Q: What does GGA-PBEsol give for HgPbO3 (space group R32) (+2% biaxial strain in the (0001) plane)?
A: The cell volume per atom is 15.1 Å³/atom.

Task: estimate the EAM (force field) result for PtNiCu6 (space group No. 123) (+1.5% biaxial strain in the (001) plane).
Answer: cell volume per atom 11.8 Å³/atom

Q: What does GGA-PBEsol give for alpha-cristobalite silica (space group No. 92) (+2% uniaxial strain along [110])?
A: The cell volume per atom is 15.3 Å³/atom.
Experimentally, unstrained SiO2 (P41212) has a volume of 14.27 Å³/atom (296 K, diffraction).

Task: estimate the GGA-PBEsol result for GeSb2Te4 (space group I-4m2).
Answer: cell volume per atom 30.7 Å³/atom